{"compound": "Ni1 Ru1 Sc2", "space_group": "Fm3̄m", "method": "DFT-r2SCAN", "DOS near EF (about ±0.2 eV) [states/eV per atom]": 0.405, "Fermi velocity averaged over the Fermi surface [10⁵ m/s]": 4.548, "intraband plasma frequency ωp (isotropic average) [eV]": 4.125, "orientation-averaged ρλ product [10⁻¹⁶ Ω m²]": 15.66}
{"compound": "NiIr5", "space_group": "P-6m2", "method": "DFT-r2SCAN", "calculated density [g/cm³]": 20.56, "⟨dNN⟩ [Å]": 2.635, "cell length a [Å]": 2.717, "length of lattice vector c [Å]": 12.88, "avg. NN distance at the Ir site (12 neighbors) [Å]": 2.698}
{"compound": "Au6 Cu1 Li1 Sc4", "space_group": "I4mm", "method": "DFT-PBEsol", "formation enthalpy [eV per atom]": -0.72}
{"compound": "NbMoSi4", "space_group": "C2/m", "system": "at 6 GPa", "method": "r²SCAN+D3(BJ)", "DOS near EF (about ±0.2 eV) [states/eV per atom]": 0.255}
{"compound": "ScMoFe4", "space_group": "F-43m", "method": "DFT-PBEsol", "formation enthalpy [eV per atom]": -0.09}
{"compound": "InAu2Sb", "space_group": "R-3m", "method": "DFT-PBEsol", "DOS near EF (about ±0.2 eV) [states/eV per atom]": 0.435, "Fermi velocity averaged over the Fermi surface [10⁵ m/s]": 11.09}
{"compound": "Fe1 V5", "space_group": "P4/mmm", "method": "RPA@PBEsol", "remark": "doubtful: it includes the strain energy of another functional's geometry", "formation enthalpy [eV per atom]": -0.08}
{"compound": "CaAuSi", "space_group": "P4/nmm", "system": "on the lattice of CaRhSi", "method": "DFT-HSE06", "calculated band gap [eV]": 0.00}
{"compound": "SrCa2SnO", "space_group": "P4/mmm", "method": "DFT-PBEsol", "volume per atom [Å³/atom]": 23.5}
{"compound": "Al1 Au1 Ba2", "space_group": "P3m1", "method": "rSCAN", "formation enthalpy [eV per atom]": -0.36}
{"compound": "Ag1 Cs1 Mg1 Te2", "space_group": "I4̄m2", "system": "+3% [100] uniaxial strain, lateral dimensions fixed", "method": "DFT-PBEsol", "remark": "without LO-TO splitting", "top zone-centre optical mode [cm^-1]": 247}
{"compound": "rutile SnO₂", "system": "-4.5% [110] uniaxial strain, lateral dimensions fixed", "method": "DFT-r2SCAN", "strain energy per atom [meV per atom]": 37.45, "stress along the uniaxial loading direction (positive for tension) [GPa]": -22.55}
{"compound": "HfCo2Ga", "space_group": "Fm-3m", "system": "-1% uniaxial strain along [111]", "method": "AM05", "total magnetic moment per atom [μB per atom]": 0.23, "experiment": "unstrained HfCo2Ga (Fm-3m): saturation moment per atom 0.15 μB"}
{"compound": "C3 V2 W1", "space_group": "Amm2", "method": "HSE12s", "calculated band gap [eV]": 0.00}
{"compound": "Ag1 Cd1 La4 Mg6", "space_group": "Fmm2", "method": "DFT-PBEsol", "lowest ω_opt(Γ) (< 0 if imaginary) [cm^-1]": 33.90}
{"compound": "Ag2 Si1", "space_group": "P4/nmm", "method": "DFT-HSE06", "DOS near EF (about ±0.2 eV) [states/eV per atom]": 0.318}
{"compound": "Cl6 Cu2 Ti1", "space_group": "R3", "method": "HSE06+D3(BJ)", "calculated lowest direct bandgap [eV]": 2.170}
{"compound": "CsAcSe2", "space_group": "R-3m", "method": "PET-OMat-S (machine-learned potential)", "volume per atom [Å³/atom]": 39.4}
{"compound": "Hf1 Mg1 O6 Sc1 Y1", "space_group": "R3", "system": "(0001) plane strained biaxially by -2.4%", "method": "DFT-r2SCAN", "remark": "without LO-TO splitting", "top zone-centre optical mode [cm^-1]": 701}
{"compound": "Ge3 Sn1", "space_group": "P6̄m2", "method": "DFT-PBEsol", "remark": "metallic, and in good metals electrons carry most of the heat; the lattice part leaves out scattering by electrons, so may be too high", "lowest ω_opt(Γ) (< 0 if imaginary) [cm^-1]": 34.61, "mean phonon thermal conductivity κph at a temperature of 300 K [W m⁻¹ K⁻¹]": 17.72, "κ_lat ⊥ c at 300 K [W m⁻¹ K⁻¹]": 19.97, "mean κ_lat of the monoisotopic crystal at T = 300 K [W m⁻¹ K⁻¹]": 19.28}
{"compound": "Ga5 N3 P2", "space_group": "R3m", "method": "DFT-r2SCAN", "volume per atom [Å³/atom]": 14.6}
{"compound": "Br3 In2 Na1", "space_group": "Immm", "method": "r²SCAN+rVV10", "conduction-band effective mass [m_e]": 0.42}
{"compound": "Au1 Li2 Zr1", "space_group": "Pmm2", "method": "DFT-HSE06", "DOS near EF (about ±0.2 eV) [states/eV per atom]": 0.434, "Fermi velocity averaged over the Fermi surface [10⁵ m/s]": 4.764}
{"compound": "H1 S2 Sb1", "space_group": "C2/m", "method": "MACE-MPA-0+D3(BJ) (machine-learned potential)", "formation enthalpy [eV per atom]": -0.30}
{"compound": "Cr4Se5S3", "space_group": "Cm", "method": "rVV10", "volume per atom [Å³/atom]": 18.7}
{"compound": "S1 Se1 Zr1", "space_group": "P2₁/m", "system": "(100) plane strained biaxially by -0.75%", "method": "DFT (LDA)", "calculated band gap [eV]": 0.40, "experiment": "unstrained S1 Se1 Zr1 (alloy, P-3m1): band gap 1.32 eV (optical absorption)"}
{"compound": "Pd1 Si2 Zr6", "space_group": "P6̄2m", "method": "rev-vdW-DF2", "volume per atom [Å³/atom]": 20.0}
{"compound": "Mo7Ge", "space_group": "Pm-3", "method": "DFT-PBEsol", "Poisson's ratio from the Hill-averaged bulk and shear moduli": 0.349, "aggregate compressional wave velocity VP [km s⁻¹]": 6.092, "transverse elastic wave velocity in the polycrystal [km s⁻¹]": 2.932, "θD^el [K]": 395.9}
{"compound": "Al3 Ga1 P1 Sb3", "space_group": "Pm", "method": "DFT-PBEsol", "volume per atom [Å³/atom]": 26.7}
{"compound": "IrPt4", "space_group": "I4/m", "system": "+2% uniaxial strain along [110]", "method": "MS-PBEl", "volume per atom [Å³/atom]": 14.8}
{"compound": "Fr2NbOF5", "space_group": "I4mm", "method": "DFT-r2SCAN", "static dielectric constant": 6.4}
{"compound": "double perovskite Ba₂ScSbO₆", "system": "+2.25% equibiaxial strain in (001), other strain components zero", "method": "DFT-HSE06", "calculated band gap [eV]": 4.86, "experiment": "unstrained Ba2ScSbO6 (Fm-3m): band gap 4.2 eV (powder, diffuse reflectance)"}